Simulation summary

PBEsol run on BiSb3Se3Te3, ultrathin sheet, uniaxial ΔL/L0 = +2% along the in-plane direction orthogonal to a shortest lattice vector (remark: doubtful) finished: electron affinity = 4.86 eV
PET-OMAD-S (machine-learned potential) run on GaBAs2 (space group P-4m2) finished: V/N = 17.8 Å³/atom
r²SCAN run on MgZn2O3 (space group Imm2) (remark: doubtful) finished: directional harmonic mean hole mass ⟨1/mh*⟩⁻¹ = 0.779 m0
LDA run on NaSr2SiBr (space group P4mm) finished: density of electronic states g(E) within roughly 0.2 eV on either side of the Fermi level = 0.197 states/eV per atom
HSE06@PBE run on GaLuO3 (space group R3) finished: calculated energy band gap = 5.09 eV
PBEsol run on WMo (space group Cmmm), +2% biaxial strain in the (100) plane finished: frequency of the lowest Γ-point optical mode (negative values denote imaginary frequencies) = 138.5 cm⁻¹
HSE06@PBE run on rutile-type ZnF2 finished: calculated smallest direct gap = 6.093 eV [lab value: band gap = 7.0 eV]
PBEsol run on hexagonal close-packed K (remark: doubtful: the k-mesh, or the interpolation on it, may be too coarse) finished: density of electronic states g(E) within roughly 0.2 eV on either side of the Fermi level = 0.745 states/eV per atom, average vF = 7.901 10⁵ m/s
PBEsol run on Al2AsSb (space group Pmn21), -1.5% uniaxial strain along [010] (remark: doubtful) finished: static dielectric constant = 12.8
PET-OMAD-S (machine-learned potential) run on ordered Hf0.5Zr0.25Ti0.25N (space group P2/m) (remark: without LO-TO splitting) finished: ω_max(Γ) = 595 cm⁻¹
GFN1-xTB (tight binding) run on BN (space group P-6m2) finished: GH = 78.58 GPa, Hill-averaged Young's modulus = 195.0 GPa, stiffness matrix element C11 = 836.6 GPa, stiffness matrix element C12 = 238.6 GPa, stiffness matrix element C13 = 1.02 GPa, stiffness matrix element C33 = 10.45 GPa [lab value: BN (hexagonal, P63/mmc): Young's modulus = 85.495 GPa (ceramic, 298 K, hot-pressed, parallel to pressing); BN (zincblende, F-43m): shear modulus = 399 GPa (single crystal, Brillouin scattering)]
vdW-DF-C09 run on ordered Si0.5Sn0.5 (space group Pmma), -3.6% (100) biaxial strain finished: V/N = 26.1 Å³/atom
optB86b-vdW run on Pt2RhCu9 (space group P4/mmm) (remark: doubtful: it includes the strain energy of another functional's geometry) finished: enthalpy of formation = -0.07 eV per atom
r²SCAN run on ScAuGe (space group P63mc), +1% biaxial strain in the (11-20) plane finished: strain energy per atom = 1.668 meV atom⁻¹, mean biaxial stress (tension positive) = 1.510 GPa
PBE run on AlTaO4 (space group I41md), +3% biaxial strain in the (001) plane, other dimensions held finished: electron effective mass = 1.12 m0
PET-OMAD-S (machine-learned potential) run on ordered Ga0.5Al0.5N (space group P3m1), P3m1 atomic arrangement with 38% mixed pairs finished: total energy minus that of the P3m1 configuration in which 25% of pairs are unlike = -0.109 meV atom⁻¹